DFT results

Within PBEsol, Ga5P3As2 (R3m, #160) (uniaxial strain ∥ [0001]: -0.5%) is found to have a volume of 21.0 Å³/atom.
Hg2BrI (I4mm, #107) was studied in SevenNet-0 (machine-learned potential), where its volume equals 38.3 Å³/atom.
Fe2Co2Mn (I4mm) was studied in LDA, where its volume equals 9.7 Å³/atom.
Co (Fmmm) was studied in CHGNet 0.3.0 (machine-learned potential) (remark: not the ground state), where its volume equals 11.0 Å³/atom. When Co (Fm-3m) is measured, the volume is 11.17 Å³/atom (diffraction).